Calculated properties

* InNbO$_{4}$ (P2/c), substitutional lead impurity at the indium site, 1 in every 4 substituted: DFT-HSE06 (remark: doubtful) theoretical widest gap near the Fermi level 2.215 eV
* Na3Ba3AsSb2 (P-62m): DFT-r2SCAN lattice constant a 8.419 Å, lattice constant c 4.981 Å
* (100)-oriented Sc$_{2}$Al$_{3}$Ge$_{2}$ surface (C2/m), 4.8 Å thick layer: DFT-r2SCAN density of states within about 0.2 eV of the Fermi level 0.547 states/eV per atom
* CaZn$_{3}$Al (I4mm): DFT-HSE06 density of states within about 0.4 eV of the Fermi level 0.362 states/eV per atom
* Y$_{2}$Ni$_{4}$SnGe$_{3}$ (P$\bar{4}$m2): DFT-r2SCAN density of states within about 0.4 eV of the Fermi level 0.535 states/eV per atom
* Sc$_{9}$Ga$_{3}$O$_{2}$ (P$\bar{3}$m1): DFT-r2SCAN lattice constant a 6.159 Å, lattice constant c 7.561 Å
* Sr$_{2}$SnI$_{6}$ (C2/m): rVV10 bulk modulus 15 GPa
* 1T-TiTe2 (P-3m1): rev-vdW-DF2 volume 26.5 Å³/atom; vs measured: volume 26.76 Å³/atom (diffraction)
* (010)-oriented Al$_{2}$BAs$_{3}$ surface (Imm2), 5.7 Å thick layer: DFT-PBEsol work function 4.56 eV
* In$_{2}$TeSe (R$\bar{3}$m): MACE-MPA-0 (machine-learned potential) elastic constant C44 19.00 GPa, Poisson's ratio (Hill average) 0.317
* SrPd2InSi (P4/nmm), (100) surface, 8.7 Å film: rev-vdW-DF2 density of states within about 0.2 eV of the Fermi level 0.671 states/eV per atom
* LaNiGeN (P4/nmm), (100) surface, 7.6 Å film: MACE-MPA-0 (machine-learned potential) surface energy 1.05 J/m2
* In$_{3}$Te (Pnma): DFT-r2SCAN (remark: doubtful) formation energy -0.17 eV/atom
* AgCu$_{2}$Zn$_{3}$ (P4/mmm): DFT-PBEsol volume 13.3 Å³/atom
* Mg$_{9}$AgIn$_{2}$ (P4/mmm), neutral silver-on-indium antisite defect, 48-atom host supercell, chemical potentials taken from the elemental phases: PET-OMat-S (machine-learned potential) formation energy -0.07 eV
* orthorhombic Cu$_{2}$ZnSiSe$_{4}$, substitutional bismuth impurity at the silicon site, 1 in every 4 substituted: AK13 net spin moment of the cell 0.928 μB, largest spin moment on one atom 0.112 μB
* (101)-oriented Ir$_{3}$Si surface (I4/mcm), 4.4 Å thick layer: mBEEF density of states within about 0.2 eV of the Fermi level 1.068 states/eV per atom
* 2H-YCuO$_{2}$ (P6$_{3}$/mmc), substitutional vanadium impurity at the copper site, 1 in every 8 substituted: DFT-r2SCAN net spin moment of the cell 2 μB
* (010)-oriented InAlPSb surface (Cc), 12.7 Å thick layer: HISS+SOC theoretical smallest direct gap 2.077 eV
* Mn2B (Fddd), (010) surface, 7.1 Å film: DFT (LDA) (remark: doubtful: the cells may be in different spin or electronic states, so their differences needn't come from the stated change) work function 4.54 eV
* Cu4Zn3 (I4/mmm), neutral Cu-on-Zn antisite (next to 10 Cu and 4 Zn), 35-atom cell, Zn-rich: PET-OMAD-S (machine-learned potential) formation energy 0.45 eV
* PtAg$_{3}$ (I4/mmm): DFT-HSE06 (remark: doubtful: it includes the strain energy of another functional's geometry) formation energy -0.01 eV/atom
* Hf$_{2}$TiGeO$_{8}$ (P2/m), neutral oxygen vacancy (next to 1 Hf and 2 Ti), 24-atom supercell: DFT-HSE06 theoretical widest gap near the Fermi level 2.529 eV, theoretical gap between filled and empty levels 0.758 eV, net spin moment of the cell 2 μB, largest spin moment on one atom 0.610 μB
* monoclinic AlNbO$_{4}$, substitutional rhodium impurity at the niobium site, 1 in every 6 substituted: r2SCAN+D3(BJ)-ATM net spin moment of the cell 2 μB, largest spin moment on one atom 0.830 μB